SG4 predicts that Ta5W3N8 (C2/m) has an atomic volume of 10.3 Å^3/atom.

PET-OMAD-S (machine-learned potential) predicts that AgInS2 (P3m1, trigonal) has an elastic constant C44 of 11.78 GPa, a VRH Poisson's ratio of 0.392, a polycrystalline longitudinal elastic wave velocity v_l of 4.045 km/s, a transverse sound velocity v_t of the polycrystalline aggregate of 1.706 km/s and a Debye temperature from elastic wave velocities of 208.0 K. In experiments on AgInS2 (chalcopyrite, I-42d), the Debye temperature is 201 K.

DFT-PBEsol predicts that SrLaAsS (R3m, rhombohedral) ([11-20], [0001] shear strain component = +5.4%) (remark: doubtful) has a static k value of 24.2.

DFT-HSE06 gives CrSbF6 (R-3) (remark: doubtful: it relaxed to a cell whose proportions differ from the given one's by over 8%) a net spin moment of 0.38 μB/atom.

DFT (LDA) gives KSnH (Ama2, orthorhombic) (ε_biax = -3% in the (001) plane, all other strains zero) a strain energy E_s of 8.434 meV/atom and a half-trace of the in-plane stress tensor (compression negative) of -1.942 GPa.

DFT-PBEsol predicts that Sr2RuAlO6 (Fm-3m, cubic) (remark: not the ground state) has a near-Fermi-level density of states (DOS, window half-width ≈ 0.2 eV) of 0.332 states/eV per atom, a spin polarization P close to the Fermi level of 10.10 %, a Voigt–Reuss–Hill shear modulus of 105.3 GPa, a VRH Young's modulus of 263.5 GPa, an elastic constant C11 of 304.1 GPa and an elastic constant C12 of 112.2 GPa.

PBEsol+D3(BJ) predicts that BaMg2SbBi (P3m1, trigonal) has a ΔH_f of -0.71 eV per atom.

DFT-PBEsol predicts that In2BNP2 (Cm) (remark: without LO-TO splitting) has a highest Γ-point phonon frequency of 934 cm^-1.

DFT-r2SCAN gives Mg3Y2Mn (P4/mmm, tetragonal) (remark: doubtful: it relaxed to a cell whose proportions differ from the given one's by over 8%) a wavenumber of the lowest-lying optical phonon at the Brillouin zone centre (negative if imaginary) of 90.45 cm^-1.

DFT-r2SCAN predicts that LaHfNi2 (Amm2) has an atomic volume of 19.0 Å^3/atom.

DFT-r2SCAN gives GaAlIn2Sb4 (Cm) a ΔH_f of -0.24 eV per atom.

DFT-HSE06 gives PtGe (P2_13, cubic) an atomic volume of 16.2 Å^3/atom. Experimentally, PtGe (Pnma) has a volume of 16.14 Å³/atom (diffraction).